* ordered Mo0.75W0.25S2 (Imm2): DFT (LDA) volume 16.9 Å³/atom
* Pb2ZrTaO6 (P4/mmm), at 4 GPa: MACE-MPA-0 (machine-learned potential) volume 13.9 Å³/atom
* beta-lithium aluminide (Fd-3m): SCAN volume 15.8 Å³/atom
* O6 Ti2 Zr1 (C222): MACE-MPA-0 (machine-learned potential) volume 22.0 Å³/atom
* L12 LuAl3 (Pm-3m): PET-OMAD-S (machine-learned potential) volume 17.9 Å³/atom
* ordered Mg0.5Zn0.5Se (P3m1), under uniaxial strain of +1% in the [1-100] direction: DFT-r2SCAN volume 24.6 Å³/atom
* Hf2 Nb1 O8 Zr1 (Pmm2): DFT (LDA) volume 10.5 Å³/atom
* C3 Ge4 Si4 Sn3 (R3m), at 6 GPa: r2SCAN+rVV10 volume 16.9 Å³/atom
* Ge1 O8 Zr3 (I4/mmm): DFT-PBE volume 10.8 Å³/atom [experimental value: Ge1 O8 Zr3 (I-42m): volume = 10.91 Å³/atom (diffraction)]
* Si3Ge2Sn (P3m1): DFT-r2SCAN volume 23.2 Å³/atom
* Zr6FeTe2 (P-62m): DFT-PBE volume 21.3 Å³/atom
* Cd1 O4 Si1 Zn1 (Imma): DFT (LDA) volume 10.6 Å³/atom
* Ge1 O4 Zn3 (R3m), +1% biaxial strain parallel to (0001): r2SCAN+rVV10 volume 12.2 Å³/atom
* Hg1 Pb2 (I4/mcm): DFT-PBE volume 29.9 Å³/atom
* ordered Ba0.5Ca0.5TiO3 (P4/mmm), under uniaxial strain of -1% in the [110] direction: rigid-ion Morse (force field) volume 12.1 Å³/atom
* CoCrO3 (R3c): PBE+U volume 9.5 Å³/atom
* Mo2SSe2Te (P3m1), +1.5% biaxial strain in the (0001) plane: PBE+D3(BJ) volume 20.6 Å³/atom
* Al1 Ga1 In1 N3 (Cm): DFT-PBEsol volume 12.3 Å³/atom
* Al3 As1 P2 (C222), +2.4% biaxial strain parallel to (001): PET-OMat-S (machine-learned potential) volume 22.2 Å³/atom
* Cd2 I1 P1 (R-3m): MACE-MPA-0 (machine-learned potential) volume 26.2 Å³/atom
* Pt3NiSi4 (Pm): PET-OMat-S (machine-learned potential) volume 14.5 Å³/atom
* FeB (I41/amd): MACE-MPA-0 (machine-learned potential) volume 7.8 Å³/atom [experimental value: FeB (Pnma): volume = 8.23 Å³/atom (300 K, diffraction)]
* NbWS2Se2 (P-6m2), at 0.5 GPa: GFN1-xTB (tight binding) volume 17.2 Å³/atom
* HfZr2N3 (P2/m), -0.75% biaxial strain in the (001) plane: DFT-PBE volume 11.9 Å³/atom